argyrodite Ag7PSe6: theory against experiment

### Volume
| source | value | notes |
|---|---|---|
| expt. | 22.32 Å³/atom | 293 K, diffraction |
| r²SCAN | 22.69 Å³/atom | calculated |